[r²SCAN] GdTaO4 [P2/c]: net magnetization = 0.00 μB/atom [lab value: GdTaO4 (C2/c): saturation moment per atom 1.147 μB (powder, saturating magnetisation at 2 K and 9 T)]
[r2SCAN+U] NaMoSbO6 [Ima2, No. 46]: net magnetization = 0.00 μB/atom